Simulation summary

We ran DFT (r2SCAN) on the (010) surface of PbZnO2 [P21/m] (16.5 Å film) (remark: doubtful: the cells may differ in a second way, such as a distortion that only some of them made, so their differences needn't come from the stated change) and found that its computed VBM–CBM gap is 2.11 eV. When clinocervantite (antimony(III,V) oxide) is calculated with rSCAN, the computed VBM–CBM gap is 2.72 eV. As measured, SbO2 (Pna21) has a band gap of 3.26 eV (powder, UV-vis absorption at room temperature). When a (11-20)-oriented surface of ZnInAlO<sub>4</sub> [R3m] (6.6 Å thick) is calculated with hybrid DFT (HSE06), the computed VBM–CBM gap is 3.23 eV. We ran DFT (PBEsol) on a (100)-oriented surface of Sc<sub>5</sub>InN<sub>6</sub> [C2/m] (4.8 Å thick) and found that its computed VBM–CBM gap is 0.00 eV. We ran DFT (LDA) on a freestanding sheet of lead diiodide [Cmce] (4-layer slab) and found that its computed VBM–CBM gap is 2.12 eV. Experimentally, PbI2 (R-3m) has a band gap of 2.8 eV (film, 2 layers, scanning tunnelling spectroscopy). We ran DFT (r2SCAN) on a freestanding sheet of Sn<sub>2</sub>GeSe<sub>6</sub> [C2/m] (1-layer-thick film) and found that its computed VBM–CBM gap is 0.68 eV. When BN [P-6m2] is calculated with hybrid DFT (HSE06), the computed VBM–CBM gap is 5.64 eV. In experiments on it, the optical gap is 6.04 eV (deep-UV cryogenic micro-photoluminescence of the exciton). We ran PW91 on a (010)-oriented surface of TaMo<sub>4</sub> [Fmmm] (6.8 Å thick) and found that its computed VBM–CBM gap is 0.00 eV. We ran optB88-vdW on a freestanding sheet of MoSeTe [P3m1] (4-layer slab) (remark: doubtful: so small a gap may close between the k-points) and found that its computed VBM–CBM gap is 0.03 eV. When CsTlClI [P4mm] is calculated with HSE06@PBE, the computed VBM–CBM gap is 3.34 eV. When a (101)-oriented surface of Co<sub>2</sub>NiSi<sub>6</sub> [I4/mmm] (7.4 Å thick) is calculated with DFT (PBEsol), the computed VBM–CBM gap is 0.00 eV. When Cs<sub>4</sub>I<sub>3</sub>Br [Im-3m] is calculated with MS2, the computed VBM–CBM gap is 4.63 eV. We ran DFT (PBEsol) on Zr<sub>2</sub>GeSiO<sub>8</sub> [I-4] and found that its computed VBM–CBM gap is 4.08 eV. We ran hybrid DFT (HSE06) on a (11-20)-oriented surface of CuPt-ordered In<sub>2</sub>SbAs [R3m] (6.7 Å thick) and found that its computed VBM–CBM gap is 0.74 eV. In the lab, InAs0.50Sb0.50 (alloy, zinc blende, F-43m) shows a band gap of 0.11 eV (film, 5 K, magneto-infrared transmission). We ran DFT (PBEsol) on the (110) surface of zinc-blende GaN [F-43m] (6.4 Å film) and found that its computed VBM–CBM gap is 1.64 eV. In experiments on bulk GaN (cubic, F-43m), the band gap is 3.3 eV. We ran LAK on a freestanding sheet of germanium monoselenide and found that its computed VBM–CBM gap is 1.39 eV.